Calculated properties

With PBE, we obtain for the (111) surface of AuGa2 (space group Fm-3m) (3.6 Å film) a vacuum work function of 4.19 eV.

Calculations on GaSe (101̄0) (space group P6₃/mmc, No. 194) (6.5 Å film) with revPBE+D3(BJ) yield a vacuum work function of 4.68 eV. As measured, GaSe (P-6m2) has a work function of 5.2 eV (ultraviolet photoemission in ultrahigh vacuum).